Relaxed structures from a DFT study of Au on Zn's site in ZnS (F-43m)

They can include metastable forms and reference structures, such as a clean host or a free molecule. Learned potentials proposed many of the starting structures, and made any amorphous part.

A periodic cell (AuS64Zn63, charge -1), relaxed in r2SCAN:
128
Lattice="-10.7802 0 10.7802 0 10.7802 10.7802 -10.7802 10.7802 0" pbc="T T T"
Zn -8.04 10.738 2.738
S -4.042 4.039 4.042
S -6.737 6.731 4.042
S -12.131 12.127 4.043
S -9.432 9.412 4.052
Zn -5.39 5.387 5.389
Zn -8.088 8.081 5.392
Zn -2.692 8.081 5.387
Zn -10.78 10.781 5.376
Zn -13.469 13.47 5.386
S -6.737 4.04 6.737
S -9.432 6.728 6.737
S -4.043 6.73 6.737
S -12.127 9.43 6.737
S -6.735 9.428 6.735
S -14.822 12.128 6.738
S -9.433 12.123 6.737
S -12.127 14.823 6.737
Zn -2.742 10.739 8.035
Zn -8.092 5.383 8.091
Zn -10.78 8.082 8.08
Zn -5.392 8.081 8.087
Zn -13.477 10.779 8.082
Zn -8.082 10.78 8.082
Zn -16.175 13.47 8.091
Zn -10.778 13.478 8.083
Zn -13.467 16.176 8.093
S -9.432 4.037 9.432
S -12.126 6.736 9.434
S -6.738 6.728 9.432
S -14.822 9.431 9.433
S -9.432 9.429 9.432
S -4.052 9.412 9.431
S -17.517 12.127 9.428
S -12.126 12.124 9.433
S -6.737 12.123 9.432
S -14.823 14.823 9.433
S -9.433 14.821 9.433
S -12.13 17.517 9.43
Au -10.794 0.563 10.784
Zn -10.781 5.378 10.78
Zn -13.479 8.082 10.78
Zn -8.081 8.082 10.78
Zn -16.184 10.781 10.779
Zn -10.78 10.779 10.779
Zn -5.377 10.781 10.779
Zn -18.841 13.492 10.792
Zn -13.477 13.478 10.781
Zn -8.083 13.478 10.778
Zn -16.155 16.184 10.787
Zn -10.781 16.188 10.78
Zn -13.442 18.891 10.81
S -12.129 4.037 12.128
S -14.823 6.728 12.127
S -9.434 6.736 12.126
S -17.508 9.412 12.125
S -12.127 9.429 12.127
S -6.737 9.431 12.126
S -14.823 12.123 12.126
S -9.433 12.124 12.126
S -4.043 12.127 12.13
S -12.127 14.821 12.127
S -6.737 14.824 12.126
S -17.489 14.852 12.135
S -14.822 17.519 12.127
S -9.43 17.517 12.129
S -12.138 20.202 12.138
S -20.038 12.24 12.301
Zn -10.812 18.89 13.441
Zn -13.448 21.528 13.447
Zn -13.47 5.383 13.468
Zn -16.169 8.081 13.47
Zn -10.78 8.082 13.478
Zn -13.478 10.781 13.477
Zn -8.083 10.779 13.476
Zn -21.549 13.491 13.499
Zn -16.172 13.478 13.476
Zn -10.782 13.478 13.476
Zn -5.386 13.47 13.468
Zn -18.86 16.175 13.48
Zn -13.476 16.181 13.474
Zn -8.095 16.177 13.465
Zn -16.16 18.868 13.477
S -12.128 6.729 14.822
S -14.824 9.427 14.823
S -9.433 9.431 14.822
S -17.494 12.131 14.845
S -12.127 12.124 14.823
S -6.737 12.128 14.822
S -14.821 14.826 14.819
S -9.433 14.823 14.823
S -17.515 17.525 14.825
S -12.129 17.519 14.821
S -14.83 20.22 14.829
S -20.204 14.852 14.85
Zn -16.17 10.781 16.169
Zn -10.78 10.781 16.183
Zn -5.39 10.779 16.17
Zn -18.863 13.478 16.168
Zn -13.478 13.48 16.169
Zn -8.091 13.471 16.173
Zn -21.553 16.183 16.184
Zn -16.171 16.173 16.169
Zn -10.789 16.185 16.152
Zn -18.863 18.868 16.18
Zn -13.479 18.868 16.159
S -12.127 9.412 17.506
S -14.848 12.132 17.491
S -9.428 12.128 17.516
S -17.52 14.825 17.518
S -12.136 14.854 17.487
S -20.213 17.518 17.517
S -14.826 17.525 17.514
S -17.511 20.22 17.51
Zn -10.791 13.494 18.838
Zn -16.17 13.479 18.862
Zn -18.866 16.18 18.863
Zn -13.481 16.175 18.859
Zn -21.528 18.89 18.898
Zn -16.182 18.869 18.862
Zn -18.893 21.528 18.892
S -12.307 12.245 20.031
S -14.853 14.854 20.203
S -17.52 17.518 20.21
S -20.204 20.203 20.202
Zn -13.501 13.493 21.547
Zn -18.901 18.89 21.525
Zn -16.188 16.185 21.55

A periodic cell (AuS64Zn63, charge -1), relaxed in r2SCAN:
128
Lattice="-10.7802 0 10.7802 0 10.7802 10.7802 -10.7802 10.7802 0" pbc="T T T"
Zn -8.062 10.782 2.719
S -4.042 4.038 4.042
S -6.737 6.733 4.043
S -9.429 9.424 4.045
S -12.13 12.128 4.042
Zn -5.39 5.388 5.389
Zn -8.089 8.087 5.388
Zn -10.78 10.781 5.376
Zn -13.469 13.469 5.386
S -6.738 4.039 6.738
S -9.431 6.732 6.737
S -4.043 6.732 6.737
S -12.126 9.431 6.738
S -6.735 9.428 6.736
S -14.824 12.126 6.737
S -9.434 12.123 6.738
S -12.128 14.823 6.737
Zn -8.09 5.384 8.091
Zn -10.781 8.082 8.082
Zn -5.387 8.088 8.09
Zn -13.478 10.778 8.083
Zn -8.082 10.781 8.082
Zn -2.722 10.78 8.059
Zn -16.175 13.469 8.091
Zn -10.779 13.478 8.083
Zn -13.468 16.176 8.092
S -9.43 4.037 9.432
S -12.125 6.735 9.435
S -6.736 6.732 9.432
S -14.823 9.431 9.435
S -9.432 9.43 9.433
S -4.044 9.423 9.431
S -17.519 12.128 9.431
S -12.127 12.125 9.433
S -6.737 12.123 9.435
S -14.824 14.822 9.433
S -9.434 14.821 9.434
S -12.13 17.516 9.431
Au -10.785 0.281 10.77
Zn -10.78 5.377 10.78
Zn -13.478 8.082 10.78
Zn -8.082 8.083 10.781
Zn -16.185 10.78 10.781
Zn -10.78 10.78 10.78
Zn -5.376 10.78 10.78
Zn -18.85 13.487 10.797
Zn -13.477 13.478 10.781
Zn -8.083 13.478 10.779
Zn -16.164 16.176 10.786
Zn -10.78 16.186 10.78
Zn -13.457 18.88 10.804
S -12.129 4.037 12.13
S -14.824 6.732 12.129
S -9.434 6.736 12.126
S -17.516 9.424 12.132
S -12.127 9.43 12.128
S -6.737 9.431 12.127
S -14.822 12.124 12.127
S -9.433 12.125 12.128
S -4.04 12.128 12.131
S -17.495 14.845 12.136
S -12.126 14.821 12.127
S -6.736 14.822 12.128
S -14.829 17.511 12.128
S -9.429 17.516 12.131
S -12.163 20.169 12.165
S -20.088 12.228 12.253
Zn -13.47 5.385 13.47
Zn -16.173 8.088 13.471
Zn -10.78 8.083 13.478
Zn -13.478 10.781 13.478
Zn -8.083 10.779 13.477
Zn -21.544 13.487 13.49
Zn -16.171 13.479 13.477
Zn -10.782 13.478 13.478
Zn -5.386 13.469 13.469
Zn -18.861 16.173 13.479
Zn -13.475 16.18 13.476
Zn -8.092 16.175 13.468
Zn -16.162 18.866 13.477
Zn -10.802 18.88 13.459
Zn -13.455 21.535 13.456
S -12.129 6.732 14.824
S -14.824 9.428 14.825
S -9.434 9.431 14.823
S -17.496 12.135 14.845
S -12.126 12.123 14.824
S -6.736 12.126 14.824
S -20.205 14.845 14.845
S -14.82 14.826 14.821
S -9.432 14.822 14.825
S -17.515 17.522 14.825
S -12.127 17.511 14.83
S -14.831 20.215 14.832
Zn -13.471 8.087 16.173
Zn -16.17 10.784 16.17
Zn -10.78 10.78 16.185
Zn -18.863 13.479 16.17
Zn -13.477 13.479 16.171
Zn -8.091 13.469 16.174
Zn -21.555 16.176 16.176
Zn -16.17 16.172 16.171
Zn -10.786 16.176 16.164
Zn -18.863 18.866 16.179
Zn -13.477 18.866 16.162
Zn -16.17 21.555 16.17
S -12.13 9.424 17.517
S -14.846 12.136 17.495
S -9.43 12.127 17.52
S -17.52 14.825 17.52
S -12.135 14.846 17.495
S -20.212 17.51 17.511
S -14.824 17.522 17.517
S -17.509 20.215 17.51
Zn -10.794 13.488 18.85
Zn -16.17 13.479 18.864
Zn -18.865 16.18 18.865
Zn -13.479 16.172 18.862
Zn -21.537 18.879 18.882
Zn -16.178 18.866 18.864
Zn -18.884 21.535 18.885
S -12.259 12.234 20.081
S -14.846 14.847 20.205
S -17.511 17.511 20.213
S -20.175 20.168 20.176
Zn -13.492 13.488 21.546
Zn -18.882 18.88 21.539
Zn -16.177 16.177 21.555

A periodic cell (AuS27Zn26, charge +1, net moment 2 μB), relaxed in HSE06:
54
Lattice="-8.0852 0 8.0852 0 8.0852 8.0852 -8.0852 8.0852 0" pbc="T T T"
Zn -5.378 5.396 0.037
Zn -2.716 0.058 2.716
Zn -5.392 2.705 2.693
Zn -2.676 5.34 2.679
Zn -8.048 5.393 2.709
Zn -8.086 10.789 2.734
Zn -5.308 8.001 2.779
S -4.038 4.026 4.045
S -6.73 6.713 4.078
S -9.423 9.426 4.059
Zn -2.776 8.01 5.309
Zn -5.369 0.058 5.368
Zn -2.691 2.704 5.396
Zn -5.404 5.338 5.408
Zn -10.774 5.406 5.397
Zn -0.036 5.396 5.377
Zn -8.079 8.083 5.409
Zn -5.398 10.78 5.399
S -9.425 6.727 6.743
S -4.07 6.715 6.732
S -12.112 9.425 6.749
S -6.737 9.435 6.742
S -9.427 12.131 6.743
S -6.757 3.992 6.758
Zn -2.705 5.396 8.049
Au -8.088 0.242 8.083
Zn -8.086 5.385 8.086
Zn -10.761 8.081 8.091
Zn -5.405 8.083 8.08
Zn -13.44 10.788 8.084
Zn -8.085 10.78 8.086
Zn -2.734 10.79 8.081
S -9.413 3.989 9.414
S -12.094 6.715 9.441
S -6.742 6.73 9.427
S -9.431 9.434 9.432
S -4.056 9.429 9.425
S -12.113 12.147 9.442
S -6.739 12.129 9.43
S -9.435 14.834 9.444
S -14.688 9.415 9.571
Zn -5.398 5.407 10.772
Zn -8.091 8.082 10.763
Zn -10.771 10.781 10.771
S -9.439 6.716 12.1
S -6.746 9.427 12.113
S -12.129 9.455 12.125
S -14.812 12.147 12.144
S -9.444 12.151 12.111
S -12.128 14.829 12.128
Zn -8.088 10.793 13.433
S -9.568 9.429 14.681
S -12.146 12.149 14.814
S -14.815 14.836 14.818

A periodic cell (AuS27Zn26, charge -1), relaxed in HSE06:
54
Lattice="-8.0852 0 8.0852 0 8.0852 8.0852 -8.0852 8.0852 0" pbc="T T T"
Zn -5.37 8.071 2.711
S -4.04 4.036 4.041
S -6.733 6.721 4.042
S -9.434 9.427 4.038
Zn -5.395 5.386 5.396
Zn -8.079 8.088 5.376
Zn -2.715 8.072 5.366
Zn -10.774 10.777 5.391
S -6.735 4.029 6.738
S -9.429 6.735 6.735
S -4.04 6.72 6.735
S -12.127 9.428 6.732
S -6.733 9.43 6.735
S -9.434 12.126 6.734
Au -7.949 0.35 7.931
Zn -8.081 5.385 8.08
Zn -10.786 8.089 8.082
Zn -5.376 8.088 8.079
Zn -13.456 10.792 8.1
Zn -8.082 10.795 8.081
Zn -10.735 13.516 8.117
S -9.425 4.026 9.426
S -12.119 6.722 9.432
S -6.734 6.735 9.429
S -9.43 9.43 9.431
S -4.037 9.427 9.435
S -12.104 12.147 9.426
S -6.732 12.125 9.435
S -9.416 14.832 9.42
S -14.692 9.527 9.562
Zn -8.115 13.514 10.737
Zn -10.741 16.137 10.741
Zn -10.769 5.382 10.77
Zn -8.083 8.089 10.785
Zn -16.156 10.787 10.793
Zn -10.782 10.796 10.782
Zn -5.391 10.777 10.774
Zn -13.461 13.477 10.782
S -9.43 6.723 12.121
S -12.126 9.436 12.123
S -6.73 9.427 12.128
S -14.817 12.14 12.133
S -9.425 12.147 12.105
S -12.111 14.829 12.112
Zn -13.469 10.793 13.467
Zn -8.097 10.793 13.455
Zn -16.153 13.489 13.489
Zn -10.783 13.476 13.46
Zn -13.476 16.146 13.476
S -9.57 9.536 14.684
S -12.134 12.14 14.817
S -14.772 14.771 14.773
Zn -10.797 10.79 16.156
Zn -13.49 13.489 16.153

A periodic cell (AuS27Zn26, net moment 1 μB), relaxed in HSE06 with forces of up to 0.10 eV/Å left:
54
Lattice="-8.0852 0 8.0852 0 8.0852 8.0852 -8.0852 8.0852 0" pbc="T T T"
Zn -5.38 5.385 0.018
Zn -2.658 0.02 2.661
Zn -5.368 2.677 2.696
Zn -8.039 5.383 2.691
S -4.03 4.037 4.032
S -6.72 6.739 4.037
S -9.41 9.435 4.024
Zn -5.402 0.018 5.399
Zn -8.082 2.739 5.366
Zn -2.701 2.677 5.372
Zn -10.77 5.412 5.38
Zn -5.376 5.397 5.381
Zn -0.024 5.381 5.372
Zn -8.071 8.093 5.379
S -6.727 4.058 6.731
S -9.421 6.747 6.731
S -4.028 6.741 6.723
S -12.131 9.43 6.747
S -6.724 9.437 6.727
S -9.434 12.099 6.718
Zn -2.683 5.388 8.044
Au -8.068 0.082 8.067
Zn -10.779 2.735 8.061
Zn -5.374 2.735 8.088
Zn -8.081 5.401 8.081
Zn -10.775 8.09 8.085
Zn -5.376 8.093 8.071
Zn -8.077 10.78 8.077
S -9.429 4.051 9.429
S -12.127 6.742 9.432
S -6.728 6.748 9.421
S -9.429 9.438 9.429
S -4.017 9.434 9.409
S -6.715 12.1 9.434
S -12.102 12.159 9.425
S -9.412 14.762 9.425
S -14.736 9.518 9.514
Zn -8.068 2.74 10.786
Zn -10.776 5.402 10.772
Zn -5.38 5.412 10.769
Zn -13.457 8.104 10.788
Zn -8.086 8.091 10.772
Zn -10.774 10.799 10.774
S -9.433 6.741 12.122
S -6.743 9.431 12.126
S -12.118 9.454 12.119
S -14.805 12.158 12.132
S -9.425 12.159 12.104
S -12.116 14.85 12.117
Zn -10.784 8.106 13.454
Zn -13.466 10.796 13.466
S -9.501 9.521 14.725
S -12.131 12.158 14.807
S -14.814 14.753 14.804

A periodic cell (AuS27Zn26, charge +3), relaxed in HSE06 with forces of up to 0.10 eV/Å left:
54
Lattice="-8.0852 0 8.0852 0 8.0852 8.0852 -8.0852 8.0852 0" pbc="T T T"
Zn -2.674 5.302 2.658
Zn -8.07 5.422 2.713
Zn -8.111 10.756 2.736
Zn -2.77 0.099 2.752
Zn -5.274 7.943 2.813
S -4.051 4.018 4.036
S -6.739 6.697 4.092
S -9.443 9.424 4.081
Zn -5.334 0.098 5.318
Zn -2.823 7.952 5.264
Zn -2.681 2.75 5.405
Zn -5.429 5.302 5.412
Zn -10.778 5.4 5.393
Zn -8.091 8.079 5.416
Zn -5.417 10.772 5.4
S -9.434 6.707 6.737
S -4.108 6.699 6.723
S -12.09 9.424 6.729
S -6.755 9.431 6.738
S -6.784 3.939 6.766
S -9.416 12.178 6.755
Zn -2.728 5.422 8.045
Au -8.093 0.197 8.078
Zn -13.459 5.422 8.104
Zn -8.094 5.377 8.077
Zn -10.755 8.079 8.08
Zn -5.434 8.081 8.073
Zn -13.438 10.754 8.058
Zn -8.094 10.795 8.078
Zn -2.756 10.758 8.093
S -9.404 3.94 9.389
S -12.079 6.697 9.432
S -6.755 6.709 9.417
S -9.434 9.431 9.416
S -4.099 9.423 9.428
S -12.128 12.124 9.431
S -6.772 12.18 9.401
S -9.47 14.915 9.453
S -14.693 9.289 9.564
Zn -8.098 8.082 10.738
Zn -5.424 10.837 10.748
Zn -5.414 5.4 10.758
Zn -10.772 10.773 10.753
S -9.449 6.699 12.064
S -6.743 9.424 12.074
S -12.135 9.451 12.12
S -14.823 12.124 12.13
S -9.453 12.125 12.108
S -12.138 14.803 12.118
Zn -8.124 5.422 13.442
Zn -8.081 10.759 13.414
S -9.577 9.303 14.68
S -12.147 12.124 14.805
S -14.802 14.913 14.789

A periodic cell (AuS27Zn26, charge +3), relaxed in DD-RSH-CAM:
54
Lattice="-8.0852 0 8.0852 0 8.0852 8.0852 -8.0852 8.0852 0" pbc="T T T"
Zn -2.662 5.278 2.648
Zn -8.073 5.433 2.703
Zn -8.091 10.756 2.746
Zn -2.778 0.125 2.759
Zn -5.252 7.901 2.834
S -4.051 4.015 4.036
S -6.746 6.685 4.107
S -9.43 9.429 4.086
Zn -2.845 7.912 5.242
Zn -5.327 0.125 5.308
Zn -2.677 2.749 5.408
Zn -5.439 5.278 5.424
Zn -10.775 5.4 5.396
Zn -8.089 8.076 5.426
Zn -5.42 10.774 5.402
S -9.426 6.698 6.745
S -4.123 6.688 6.729
S -12.085 9.429 6.741
S -6.76 9.441 6.743
S -6.786 3.912 6.77
S -9.42 12.185 6.751
Zn -2.722 5.433 8.048
Au -8.09 0.258 8.082
Zn -13.469 5.432 8.102
Zn -8.095 5.354 8.077
Zn -10.745 8.076 8.083
Zn -5.443 8.078 8.072
Zn -13.428 10.754 8.079
Zn -8.094 10.805 8.078
Zn -2.762 10.758 8.071
S -9.402 3.912 9.386
S -12.064 6.684 9.425
S -6.763 6.7 9.409
S -9.429 9.441 9.412
S -4.103 9.432 9.413
S -12.12 12.136 9.434
S -6.769 12.187 9.404
S -9.467 14.951 9.446
S -14.672 9.261 9.586
Zn -8.1 8.078 10.729
Zn -5.427 10.837 10.745
Zn -5.415 5.402 10.756
Zn -10.77 10.774 10.751
S -9.442 6.689 12.05
S -6.759 9.432 12.069
S -12.137 9.453 12.119
S -14.821 12.137 12.138
S -9.455 12.137 12.099
S -12.137 14.803 12.119
Zn -8.121 5.433 13.449
Zn -8.102 10.759 13.407
S -9.595 9.268 14.661
S -12.156 12.137 14.803
S -14.808 14.951 14.791

A periodic cell (AuS27Zn26, charge +1, net moment 2 μB), relaxed in DD-RSH-CAM:
54
Lattice="-8.0852 0 8.0852 0 8.0852 8.0852 -8.0852 8.0852 0" pbc="T T T"
Zn -5.377 5.395 0.045
Zn -2.717 0.065 2.717
Zn -5.391 2.703 2.694
Zn -2.67 5.329 2.674
Zn -8.04 5.392 2.71
Zn -8.08 10.787 2.737
Zn -5.298 7.989 2.789
S -4.038 4.028 4.045
S -6.729 6.71 4.085
S -9.422 9.428 4.061
Zn -2.786 7.999 5.299
Zn -5.368 0.065 5.367
Zn -5.41 5.327 5.414
Zn -10.775 5.408 5.397
Zn -0.043 5.394 5.377
Zn -8.079 8.082 5.41
Zn -10.776 10.787 5.396
Zn -5.4 10.781 5.401
S -9.425 6.728 6.743
S -4.076 6.712 6.73
S -6.737 9.435 6.742
S -9.427 12.13 6.742
S -6.763 3.982 6.763
S -12.11 9.427 6.751
Zn -2.706 5.395 8.042
Au -8.088 0.273 8.084
Zn -8.085 5.383 8.087
Zn -10.76 8.08 8.091
Zn -5.405 8.082 8.08
Zn -13.437 10.786 8.09
Zn -8.085 10.777 8.086
Zn -2.736 10.788 8.074
S -9.408 3.979 9.408
S -12.088 6.712 9.443
S -6.742 6.731 9.426
S -9.431 9.434 9.432
S -4.058 9.431 9.423
S -6.739 12.128 9.429
S -12.11 12.153 9.442
S -9.425 14.844 9.434
S -14.677 9.407 9.582
Zn -5.397 5.409 10.773
Zn -8.091 8.081 10.762
Zn -10.769 10.783 10.77
S -9.441 6.714 12.094
S -6.748 9.429 12.111
S -12.13 9.463 12.124
S -14.811 12.153 12.146
S -9.445 12.157 12.107
S -12.128 14.833 12.127
Zn -8.094 10.791 13.43
S -9.579 9.422 14.669
S -12.15 12.155 14.813
S -14.825 14.846 14.828

A periodic cell (AuS27Zn26, charge -1), relaxed in DD-RSH-CAM:
54
Lattice="-8.0852 0 8.0852 0 8.0852 8.0852 -8.0852 8.0852 0" pbc="T T T"
Zn -5.369 8.066 2.712
S -4.04 4.037 4.041
S -6.733 6.719 4.044
S -9.435 9.428 4.039
Zn -5.396 5.382 5.397
Zn -8.079 8.088 5.376
Zn -2.716 8.066 5.365
Zn -10.777 10.775 5.391
S -6.736 4.027 6.739
S -9.428 6.736 6.735
S -4.042 6.719 6.736
S -12.128 9.427 6.732
S -6.734 9.43 6.735
S -9.436 12.125 6.733
Au -7.957 0.35 7.937
Zn -8.081 5.385 8.081
Zn -10.786 8.088 8.082
Zn -5.375 8.088 8.079
Zn -13.454 10.792 8.101
Zn -8.082 10.794 8.081
Zn -10.731 13.518 8.115
S -9.425 4.027 9.426
S -12.118 6.721 9.431
S -6.734 6.737 9.429
S -9.429 9.43 9.43
S -4.037 9.428 9.437
S -6.731 12.124 9.437
S -12.1 12.152 9.424
S -9.406 14.842 9.411
S -14.688 9.531 9.567
Zn -8.113 13.516 10.733
Zn -10.737 16.137 10.738
Zn -10.769 5.379 10.769
Zn -8.083 8.088 10.786
Zn -16.157 10.786 10.794
Zn -10.782 10.795 10.782
Zn -5.391 10.775 10.777
Zn -13.461 13.476 10.782
S -9.43 6.722 12.12
S -12.126 9.436 12.123
S -6.73 9.426 12.13
S -14.819 12.141 12.134
S -9.424 12.151 12.101
S -12.109 14.83 12.11
Zn -13.469 10.792 13.467
Zn -8.097 10.794 13.452
Zn -16.155 13.488 13.491
Zn -10.783 13.475 13.46
Zn -13.475 16.143 13.476
S -9.575 9.541 14.678
S -12.136 12.142 14.819
S -14.774 14.774 14.776
Zn -10.798 10.79 16.158
Zn -13.491 13.488 16.156

A periodic cell (AuS27Zn26, net moment 1 μB), relaxed in DD-RSH-CAM with forces of up to 0.12 eV/Å left:
54
Lattice="-8.0852 0 8.0852 0 8.0852 8.0852 -8.0852 8.0852 0" pbc="T T T"
Zn -5.379 5.383 0.025
Zn -2.655 0.021 2.658
Zn -5.366 2.674 2.697
Zn -8.031 5.382 2.692
S -4.03 4.038 4.032
S -6.719 6.741 4.04
S -9.409 9.436 4.024
Zn -5.405 0.017 5.402
Zn -8.082 2.74 5.365
Zn -2.702 2.674 5.372
Zn -10.77 5.412 5.379
Zn -5.376 5.395 5.381
Zn -0.031 5.38 5.37
Zn -8.072 8.093 5.38
S -6.728 4.058 6.731
S -9.421 6.747 6.731
S -4.03 6.743 6.723
S -12.132 9.431 6.747
S -6.724 9.437 6.727
S -9.434 12.096 6.718
Zn -2.683 5.387 8.037
Au -8.067 0.075 8.066
Zn -10.78 2.736 8.061
Zn -5.373 2.735 8.088
Zn -8.08 5.4 8.081
Zn -10.774 8.09 8.085
Zn -5.377 8.093 8.071
Zn -8.077 10.776 8.077
S -9.43 4.053 9.428
S -12.125 6.744 9.433
S -6.728 6.748 9.421
S -9.429 9.439 9.429
S -4.017 9.435 9.408
S -6.715 12.096 9.434
S -12.099 12.163 9.425
S -9.402 14.762 9.416
S -14.737 9.52 9.514
Zn -8.069 2.741 10.787
Zn -10.777 5.4 10.772
Zn -5.379 5.412 10.769
Zn -13.457 8.102 10.788
Zn -8.085 8.091 10.772
Zn -10.774 10.798 10.774
S -9.434 6.743 12.119
S -6.743 9.432 12.126
S -12.118 9.454 12.119
S -14.805 12.161 12.135
S -9.425 12.163 12.1
S -12.115 14.855 12.116
Zn -10.783 8.104 13.455
Zn -13.466 10.795 13.466
S -9.501 9.522 14.726
S -12.134 12.162 14.807
S -14.822 14.751 14.812

A periodic cell (AuS27Zn26, charge -1), relaxed in HSE06:
54
Lattice="-8.0852 0 8.0852 0 8.0852 8.0852 -8.0852 8.0852 0" pbc="T T T"
Zn -5.374 8.071 2.715
S -4.044 4.036 4.046
S -9.439 9.428 4.043
S -6.739 6.722 4.051
Zn -5.401 5.382 5.401
Zn -8.088 8.089 5.384
Zn -2.719 8.072 5.37
Zn -10.779 10.777 5.396
S -6.744 4.026 6.745
S -9.435 6.735 6.742
S -4.049 6.723 6.74
S -12.132 9.427 6.737
S -6.74 9.43 6.741
S -9.437 12.126 6.737
Zn -8.09 5.385 8.089
Zn -10.795 8.088 8.091
Zn -5.385 8.089 8.087
Zn -13.462 10.787 8.1
Zn -8.089 10.795 8.089
Zn -10.766 13.489 8.103
Au -8.239 0.35 8.221
S -9.432 4.029 9.436
S -12.128 6.721 9.437
S -6.741 6.735 9.436
S -9.435 9.43 9.437
S -4.042 9.427 9.44
S -12.123 12.14 9.438
S -6.735 12.125 9.439
S -9.482 14.771 9.484
S -14.693 9.527 9.563
Zn -10.775 5.386 10.775
Zn -8.092 8.088 10.795
Zn -16.156 10.792 10.799
Zn -10.789 10.793 10.787
Zn -5.396 10.777 10.779
Zn -13.474 13.477 10.795
Zn -8.102 13.489 10.766
Zn -10.78 16.146 10.78
S -9.435 6.72 12.131
S -12.132 9.436 12.13
S -6.735 9.427 12.134
S -9.438 12.14 12.121
S -12.143 14.829 12.144
S -14.83 12.147 12.152
Zn -13.474 10.796 13.473
Zn -8.1 10.79 13.459
Zn -16.139 13.516 13.52
Zn -10.796 13.476 13.473
Zn -13.515 16.137 13.515
S -9.571 9.536 14.686
S -12.151 12.147 14.83
S -14.835 14.832 14.84
Zn -13.518 13.514 16.14
Zn -10.801 10.793 16.159

A periodic cell (AuS27Zn26, charge -1), relaxed in DD-RSH-CAM:
54
Lattice="-8.0852 0 8.0852 0 8.0852 8.0852 -8.0852 8.0852 0" pbc="T T T"
Zn -5.373 8.066 2.716
S -4.044 4.037 4.046
S -9.439 9.427 4.042
S -6.739 6.721 4.052
Zn -5.401 5.379 5.402
Zn -8.088 8.088 5.384
Zn -2.72 8.066 5.369
Zn -10.779 10.775 5.393
S -6.744 4.027 6.745
S -9.435 6.736 6.742
S -4.05 6.722 6.74
S -12.132 9.428 6.735
S -6.74 9.43 6.741
S -9.438 12.125 6.735
Zn -8.09 5.385 8.089
Zn -10.795 8.088 8.091
Zn -5.385 8.088 8.087
Zn -13.461 10.786 8.098
Zn -8.089 10.794 8.089
Zn -10.765 13.488 8.101
Au -8.233 0.35 8.213
S -9.431 4.027 9.434
S -12.126 6.719 9.437
S -6.742 6.737 9.436
S -9.435 9.43 9.437
S -4.041 9.426 9.44
S -12.122 12.141 9.437
S -6.734 12.124 9.439
S -9.48 14.774 9.481
S -14.689 9.531 9.568
Zn -10.773 5.382 10.774
Zn -8.091 8.088 10.795
Zn -16.155 10.792 10.802
Zn -10.789 10.792 10.787
Zn -5.393 10.775 10.779
Zn -13.474 13.476 10.794
Zn -8.1 13.488 10.764
Zn -10.78 16.143 10.78
S -9.435 6.719 12.129
S -12.132 9.436 12.129
S -6.734 9.428 12.133
S -9.437 12.142 12.12
S -12.146 14.83 12.146
S -14.831 12.152 12.155
Zn -13.474 10.795 13.473
Zn -8.098 10.79 13.458
Zn -16.141 13.518 13.524
Zn -10.795 13.475 13.473
Zn -13.518 16.137 13.518
S -9.577 9.541 14.681
S -12.155 12.151 14.831
S -14.845 14.842 14.849
Zn -13.522 13.516 16.143
Zn -10.803 10.794 16.159
